First-principles data

- CaRuPdIn (F4̄3m): DFT-HSE06 cell volume per atom 18 Å3/atom
- La₂NBi (P4/nmm): DFT-r2SCAN E_form -1.5 eV atom⁻¹
- LiInO₂ (R3̄m): PBEsol+D3 m_e* 0.31 m_e
- HgCN2 (P21/c), +1.2% uniaxial strain along [001]: rVV10 cell volume per atom 16 Å3/atom [observed: unstrained HgCN2 (P21/c): volume = 15.25 Å³/atom (diffraction)]
- ZrTi₅W₂Zn₄ (I4/mmm): PET-OMat-S (machine-learned potential) Hill-averaged shear modulus G_H 47.12 GPa, Hill Young's modulus E_H 125.0 GPa, elastic constant C11 217.0 GPa, elastic constant C12 65.55 GPa, elastic constant C13 95.36 GPa, elastic constant C33 146.0 GPa
- Rb3RhH6 (Fm-3m), -1.6% uniaxial strain along [110]: DFT-r2SCAN cell volume per atom 16 Å3/atom
- Al4Ga4P3As4Sb (Pm): DFT-HSE06 cell volume per atom 23 Å3/atom
- MgLu₂Ag (Fm3̄m): AM05 cell volume per atom 23 Å3/atom
- Rb₄HClBr₂ (P2/m): DFT-PBEsol (remark: doubtful) m_e* 0.85 m_e
- LuVO₄ (Cmcm): PET-OMat-S (machine-learned potential) cell volume per atom 15 Å3/atom [observed: LuVO4 (I41/amd): volume = 12.80 Å³/atom (298 K, diffraction)]
- NaBaScWO6 (F-43m): DFT-PBEsol (remark: doubtful) m_e* 0.59 m_e
- Cu3PSe4 (P-43m), +1% biaxial strain in the (001) plane: DFT-r2SCAN softest optical mode frequency at q = 0 (negative if unstable) 58.07 cm^-1